Calculated properties

Compound; Symmetry; System; Theory; Remark; Result; experimental value
Pt4NiCu3; P4/mmm; +3% uniaxial strain along [100]; DFT (PBEsol); -; "lattice constant c 6.998 Å; density 16.13 g/cm³; mean distance to the nearest neighbour 2.585 Å; shortest distance from Ni to its first shell of neighbours 2.577 Å; longest distance from Ni to its first shell of neighbours 2.753 Å; mean transverse strain -1.162 %"; -
V6Ga2C; I4/mmm, #139; -0.75% biaxial strain in the (100) plane; DFT (r2SCAN); -; "lattice constant c 6.890 Å; density 6.594 g/cm³; mean distance to the nearest neighbour 2.154 Å; shortest distance from C to its first shell of neighbours 1.964 Å; longest distance from C to its first shell of neighbours 2.042 Å"; -
SrAg4; I4/mmm, #139; +0.8% biaxial strain in the (100) plane; DFT (r2SCAN); -; "lattice constant c 12.21 Å; density 7.403 g/cm³; mean distance to the nearest neighbour 2.857 Å; shortest distance from Sr to its first shell of neighbours 3.369 Å; longest distance from Sr to its first shell of neighbours 3.789 Å; strain normal to the (100) plane -1.453 %"; -
infinite-layer SrCuO2; P4/mmm, #123; -3.6% biaxial strain in the (100) plane; DFT (r2SCAN); -; "lattice constant c 3.324 Å; density 6.065 g/cm³; mean distance to the nearest neighbour 2.070 Å; shortest distance from Sr to its first shell of neighbours 2.512 Å; longest distance from Sr to its first shell of neighbours 2.603 Å; strain normal to the (100) plane 2.557 %"; "unstrained SrCuO2 (Cmcm): density = 5.32 g/cm³ (single crystal, X-ray density); unstrained SrCuO2 (P4/mmm): a = 3.928, c = 3.433 Å"
tetragonal Mo2B; I4/mcm; +3% biaxial strain in the (100) plane; DFT (r2SCAN); -; "lattice constant c 4.900 Å; density 8.874 g/cm³; mean distance to the nearest neighbour 2.384 Å; shortest distance from Mo to its first shell of neighbours 2.384 Å; longest distance from Mo to its first shell of neighbours 3.141 Å; strain normal to the (100) plane -2.186 %"; "unstrained Mo2B (CuAl2 type, I4/mcm): a = 5.547, c = 4.74 Å; unstrained Mo2B (tetragonal, I4/mcm): density = 9.2 g/cm³ (298 K)"
Zn7Cu; Fmmm, #69; -; DFT (r2SCAN); doubtful: two programs disagree under PBEsol; lattice constant c 11.32 Å; -
Ni2Ge; P6_3/mmc, #194; -0.8% uniaxial strain along [11-20]; DFT (r2SCAN); -; "lattice constant c 5.035 Å; density 9.151 g/cm³; mean distance to the nearest neighbour 2.368 Å; shortest distance from Ge to its first shell of neighbours 2.293 Å; longest distance from Ge to its first shell of neighbours 2.650 Å; mean transverse strain 0.333 %"; unstrained Ni2Ge (NiAs type, P63/mmc): a = 3.95, c = 5.04 Å
CdHg3Te4; I-42m, #121; +1% biaxial strain in the (100) plane; DFT (r2SCAN); -; "lattice constant c 13.28 Å; density 7.131 g/cm³; mean distance to the nearest neighbour 2.848 Å; shortest distance from Hg to its first shell of neighbours 2.852 Å; longest distance from Hg to its first shell of neighbours 2.853 Å; strain normal to the (100) plane -1.420 %"; -
Na2MnSiSe4; P-4, #81; -0.5% biaxial strain in the (100) plane; DFT (PBEsol); -; "lattice constant c 8.834 Å; density 3.655 g/cm³; mean distance to the nearest neighbour 2.473 Å; shortest distance from Se to its first shell of neighbours 2.286 Å; longest distance from Se to its first shell of neighbours 2.471 Å; strain normal to the (100) plane 0.445 %"; -
ZnGa2SnO6; R3; +3% uniaxial strain along [11-20]; hybrid DFT (HSE06); -; "lattice constant c 13.68 Å; density 6.570 g/cm³; mean distance to the nearest neighbour 1.953 Å; shortest distance from Zn to its first shell of neighbours 2.023 Å; longest distance from Zn to its first shell of neighbours 2.328 Å; mean transverse strain -0.890 %"; -
Pd5Au2Cu; I4/mmm; +2.25% uniaxial strain along [100]; DFT (r2SCAN); -; "lattice constant c 7.881 Å; density 13.40 g/cm³; mean distance to the nearest neighbour 2.759 Å; shortest distance from Cu to its first shell of neighbours 2.759 Å; longest distance from Cu to its first shell of neighbours 2.820 Å; mean transverse strain -0.823 %"; -
Sr2HfPbO6; R3; -; DFT (PBEsol); doubtful; lattice constant c 14.20 Å; -
SnHg3Se4; I-42m; +2% uniaxial strain along [100]; hybrid DFT (HSE06); -; "lattice constant c 12.53 Å; density 6.785 g/cm³; mean distance to the nearest neighbour 2.715 Å; shortest distance from Sn to its first shell of neighbours 2.883 Å; longest distance from Sn to its first shell of neighbours 2.883 Å; mean transverse strain -0.876 %"; -
InNi4Ga3; R-3m, #166; +1.5% uniaxial strain along [11-20]; DFT (r2SCAN); -; "lattice constant c 20.94 Å; density 8.999 g/cm³; mean distance to the nearest neighbour 2.462 Å; shortest distance from Ga to its first shell of neighbours 2.379 Å; longest distance from Ga to its first shell of neighbours 2.556 Å; mean transverse strain -0.601 %"; -
SeO2; Pmc2_1, #26; +2% biaxial strain in the (010) plane; HSE06+D3; doubtful: two programs disagree under rev-vdW-DF2; lattice constant c 7.959 Å; -
C5H12N2S; P2_1/c, #14; -; r²SCAN+D3(BJ); doubtful: two programs disagree under rVV10; lattice constant c 8.143 Å; -
MoZn; I4/mmm, #139; -2% biaxial strain in the (100) plane; DFT (r2SCAN); -; "lattice constant c 11.69 Å; density 9.259 g/cm³; mean distance to the nearest neighbour 2.605 Å; shortest distance from Zn to its first shell of neighbours 2.594 Å; longest distance from Zn to its first shell of neighbours 3.150 Å; strain normal to the (100) plane 1.521 %"; -
TaMnGa; I4mm, #107; -; DFT (PBEsol); doubtful; lattice constant c 8.851 Å; -
C14 Laves phase TiCr2; -; -2.25% biaxial strain in the (10-10) plane; DFT (r2SCAN); -; "lattice constant c 7.609 Å; density 6.507 g/cm³; mean distance to the nearest neighbour 2.476 Å; shortest distance from Ti to its first shell of neighbours 2.722 Å; longest distance from Ti to its first shell of neighbours 2.997 Å; strain normal to the (10-10) plane 2.087 %"; unstrained TiCr2 (γ2, hexagonal high-temperature form, P63/mmc): a = 4.932, c = 7.961 Å (X-ray diffraction)
Cs3Na3As2; P3m1, #156; -; hybrid DFT (HSE06); doubtful: two programs disagree under PBEsol; lattice constant c 13.50 Å; -
Ti3Pt4Bi4; I-42m, #121; +2% biaxial strain in the (100) plane; hybrid DFT (HSE06); -; "lattice constant c 12.60 Å; density 11.63 g/cm³; mean distance to the nearest neighbour 2.675 Å; shortest distance from Pt to its first shell of neighbours 2.611 Å; longest distance from Pt to its first shell of neighbours 2.792 Å; strain normal to the (100) plane -2.356 %"; -
CaNiF6; R-3; +2.4% biaxial strain in the (11-20) plane; hybrid DFT (HSE06); -; "lattice constant c 14.32 Å; density 3.120 g/cm³; mean distance to the nearest neighbour 1.836 Å; shortest distance from Ca to its first shell of neighbours 2.291 Å; longest distance from Ca to its first shell of neighbours 2.312 Å; strain normal to the (11-20) plane -0.957 %"; -
Mo4AuGeC2; P-6m2; -1.6% uniaxial strain along [11-20]; DFT (r2SCAN); -; "lattice constant c 12.96 Å; density 10.38 g/cm³; mean distance to the nearest neighbour 2.268 Å; shortest distance from Au to its first shell of neighbours 2.906 Å; longest distance from Au to its first shell of neighbours 3.122 Å; mean transverse strain 0.520 %"; -
La2Ni4ZnTl3; P-4m2, #115; -; DFT (r2SCAN); doubtful: two programs disagree under PBEsol; lattice constant c 9.629 Å; -